Computed values

HSE06 gives Ba2Ag2CoO2Se2 [I4/mmm, tetragonal] a highest spin magnetic moment among all atomic sites of 2.696 μB. Measurements on it find an ordered moment of 3.97 μB (for Co, 5 K, powder neutron diffraction).

r²SCAN predicts that Bi substituting for Sn in SnAl4O7 [Pmn21] (1 in 4) (remark: doubtful: the cell isn't fully relaxed) has a substitution energy E_sub of 2.01 eV.

r²SCAN predicts that ordered Hf2.5Zr0.5O [C2, monoclinic] has a formation enthalpy of -1.51 eV per atom.

PET-MAD-S 1.6 (machine-learned potential) predicts that ZnSn2Bi [R3m, rhombohedral] has a bulk modulus B of 50 GPa.

PBEsol gives a (010) film of Ca2PbSnO6 (about 12 Å thick (on the ordered crystal's own axes), with Se for the outermost O) a VBM depth below vacuum of 6.33 eV.

r²SCAN gives chrome carbide [Cmcm, orthorhombic] an a-axis lattice constant of 2.809 Å, a b of 9.170 Å and a unit-cell parameter c of 6.843 Å.

r²SCAN gives V_In⁰ (next to 1 N and 3 P) in In4Al2N3P3 [Cm, monoclinic] (36-atom cell) an average outward relaxation of the first-neighbor shell around the defect of -0.483 Å and a largest displacement of a host atom of 1.500 Å.

r2SCAN+D3(BJ) gives Br_Se (site 3 of 4) in ordered In0.75Ga0.25Se [R3m, rhombohedral] (1 in 16) a substitution energy E_sub of 0.84 eV.

HSE06 gives a (100)-oriented film of indium phosphide (about 14 Å thick) an E_vac − E_CBM of 3.87 eV.

r2SCAN+SOC gives Nb_Hf (site 1 of 2) in Hf4C2SbAs [P-6m2, hexagonal] (1 in 16) an electronic DOS in a window of about ±0.4 eV centered on the Fermi energy of 0.402 states/eV per atom.

PBEsol gives EuCoRuSi2 [I-4m2, tetragonal] a Poisson's ratio (Hill) of 0.235, a speed of sound (longitudinal, polycrystalline) of 5.577 km/s, a polycrystalline transverse sound velocity of 3.284 km/s and a θ_D from elastic constants of 431.1 K.

HSE06 predicts that W_Sc (next to 3 As, 2 S and 1 Sb) in Sc6SbAs3S2 [P-1, triclinic] (1 in 18) has a substitution energy E_sub of 4.86 eV.